[rev-vdW-DF2] beta-ITe: atomic volume = 38.4 Å³ per atom [observed: volume = 37.97 Å³/atom (diffraction)]
[r²SCAN] La-Pd-Al compound LaPd2Al2 in #129: atomic volume = 19.7 Å³ per atom